Compound  Symmetry  Theory  Shear modulus G [GPa]  E [GPa]  experiment
B24 O48 Sc7 W1  P1  DFT (r2SCAN)  27  68  -
Ge4 Os5 Zn1  P4/mmm  DFT (r2SCAN)  49  138  -
cation-ordered wurtzite Zn3WN4  -  DFT (LDA)  66  176  -
Mg2P2Se6  R-3  r2SCAN+rVV10  18  45  -
Sc2Si2O7 (scandium disilicate)  P-1  DFT (r2SCAN)  60  150  Sc2Si2O7 (beta (type C), C2/m): Young's modulus 229 GPa (ceramic, 300 K, nanoindentation)
Nb1 Pt8  I4/mmm  DFT (r2SCAN)  88  239  -
ScTiGe  I4/mmm  DFT (r2SCAN)  61  153  -
Ga2 O8 V3  Cmce  r2SCAN+rVV10  72  189  -
Ge2 Mg1 Tb2  P4/mbm  DFT (PBEsol)  59  142  -
In2 Pb1 Y1  P4/mmm  DFT (r2SCAN)  22  58  -
Al1 Cu6 Ge1  Pmm2  DFT (r2SCAN)  59  155  -
Ca1 Mg4 Zn1  P63/mmc  DFT (r2SCAN)  29  69  -
Au1 I5 La4  C2/m  r2SCAN+rVV10  13  33  -
MgSnBi2  I-42d  r2SCAN+rVV10  13  36  -
Bi2 Cl1 In1 S4  C2/m  r2SCAN+rVV10  28  71  -
ThHg3  P63/mmc  DFT (r2SCAN)  21  58  -